Simulation summary

Calculations on H4ScNF4 (space group I4/mcm) with PBE+D3(BJ) yield a cell volume per atom of 10.2 Å³ per atom. In the lab, H4ScNF4 (Pnma) shows a volume of 10.73 Å³/atom (93 K, diffraction).
With r2SCAN meta-GGA, we obtain for SrCaPbTiO6 (space group No. 82) (biaxial ε∥ = -1.5%, (001) plane) a cell volume per atom of 12.6 Å³ per atom.
With r2SCAN+rVV10, we obtain for BaPb3Al2Nb2O12 (space group No. 107) a cell volume per atom of 12.3 Å³ per atom.
Calculations on Ga2STe2 (space group No. 160) with DFT-LDA yield a cell volume per atom of 23.2 Å³ per atom.
With MACE-MPA-0 (machine-learned potential), we obtain for Mg2HfSiO6 (space group No. 146) a cell volume per atom of 10.3 Å³ per atom.
Calculations on NbW3S8 (space group No. 25) with PBE+D3(BJ) yield a cell volume per atom of 17.6 Å³ per atom.
With PET-OMat-S (machine-learned potential), we obtain for Au3PdSn4 (space group No. 10) (under uniaxial strain of +1% in the [100] direction) a cell volume per atom of 23.1 Å³ per atom.
With GFN1-xTB (tight binding), we obtain for Al2PAs (space group P3m1) a cell volume per atom of 21.4 Å³ per atom.
Calculations on rock-salt PbTe (space group Fm-3m) with r2SCAN+rVV10 yield a cell volume per atom of 34.3 Å³ per atom. Measurements on PbTe (Fm-3m) find a volume of 33.73 Å³/atom (diffraction).
With GFN1-xTB (tight binding), we obtain for Ti2NbVN4 (space group No. 12) (biaxial ε∥ = +2.4%, (001) plane) a cell volume per atom of 8.5 Å³ per atom.
With DFT (PBE), we obtain for Cs2Pd2PtS4 (space group Fmmm) a cell volume per atom of 28.8 Å³ per atom.
Calculations on cubic perovskite PbSnO3 with DFT (PBEsol) yield a cell volume per atom of 13.4 Å³ per atom. In the lab, PbSnO3 (Fd-3m) shows a volume of 15.39 Å³/atom (diffraction).